DFT results

formula; space group; method; result; observed
Ce3Al; P63/mmc; revPBE; "length of lattice vector a 6.773 Å; unit cell dimension c 5.371 Å"; a = 7.04 Å (Ni3Sn type, low-temperature form)
Li2SO4·H2O; P21; DFT-LDA; "length of lattice vector a 5.352 Å; unit-cell edge length b 4.662 Å; unit cell dimension c 7.996 Å; interaxial angle β 106.71 degrees"; a = 5.448, b = 4.834, c = 8.141 Å (single crystal, 90 K, single-crystal X-ray diffraction, on the paper's own axes)